{"formula": "delta2-MoN", "case": "under uniaxial strain of +2% in the [1-100] direction, other dimensions fixed", "xc": "DFT-PBE", "mean nearest-neighbour (NN) spacing [Å]": 2.188, "minimum first-shell distance around Mo [Å]": 2.188, "largest Mo–ligand distance in the first coordination shell [Å]": 2.193}
{"formula": "ordered Sn₀.₂₅Ge₀.₇₅", "sg": "P-6m2", "xc": "GFN1-xTB (tight binding)", "remark": "without LO-TO splitting", "maximum zone-center phonon frequency (no LO-TO splitting) [cm-1]": 250}
{"formula": "B2 MnHg", "case": "(111) in-plane biaxial strain of -1.5%", "xc": "DFT-PBE", "volume [Å³ per atom]": 18, "experimental value": "unstrained MnHg (Pm-3m): volume 18.38 Å³/atom (diffraction)"}
{"formula": "V₄Pd₂AlBi", "sg": "Cm", "xc": "PET-OMat-S (machine-learned potential)", "volume [Å³ per atom]": 16}
{"formula": "TeBr₂", "sg": "P4₂/mnm", "case": "under 1 GPa pressure", "xc": "r2SCAN+D4", "remark": "doubtful", "effective mass of electrons [m_0]": 0.49}
{"formula": "In2AlGaAs4", "sg": "Pm", "xc": "PBEsol+D3", "calculated minimum direct band gap [eV]": 0.217}
{"formula": "Al₂NP", "sg": "P3m1", "xc": "HSEsol", "calculated minimum direct band gap [eV]": 0.189}
{"formula": "ThFe₂", "sg": "Fd-3m", "case": "under 3 GPa pressure", "xc": "LDA (VWN)", "total magnetic moment per atom [Bohr magnetons per atom]": 1.0}
{"formula": "ScAgO3", "sg": "Pm-3m", "xc": "PW91", "remark": "doubtful", "density of states within about 0.2 eV of the Fermi energy [states/eV per atom]": 0.284}
{"formula": "ScTeCl", "case": "two-dimensional (2D) nanosheet, +1% in-plane biaxial strain", "xc": "HSEsol", "remark": "doubtful", "valence band maximum below the vacuum level [eV]": 5.0}
{"formula": "ordered CdSe₀.₅Te₀.₅", "sg": "R-3m", "case": "(0001) in-plane biaxial strain of +2.4%", "xc": "DFT-PBEsol", "a-axis lattice constant [Å]": 4.188, "unit-cell edge length c [Å]": 19.91, "density [g/cm³]": 7.107, "mean nearest-neighbour (NN) spacing [Å]": 2.902, "minimum first-shell distance around Te [Å]": 2.997, "largest Te–ligand distance in the first coordination shell [Å]": 2.997}
{"formula": "TiSi₂O₆", "sg": "C222", "xc": "PW91", "calculated band gap [eV]": 4.2}